Computed values

| Compound | Space group | experiment | Method | Result |
|---|---|---|---|---|
| Sc5GeSe5(001) slab | C2/m | - | r2SCAN+rVV10 | work function 4.3 eV |
| Mn3Sr4O10 | Cmce | volume 12.58 Å³/atom (293 K, diffraction) | r2SCAN+U | volume 13 Å³ per atom |
| CoW2B2 | Immm | volume 10.26 Å³/atom (diffraction) | r2SCAN | volume 10 Å³ per atom |
| CuMnO2 | C2/m | - | Boltzmann equation in r2SCAN+U | share of the lattice thermal conductivity that is tunnelling between modes at 300 K by the Boltzmann equation in r2SCAN+U 0.56 %; mean width of the phonons, as a share of their frequency, at 300 K by the Boltzmann equation in r2SCAN+U 2.01 % |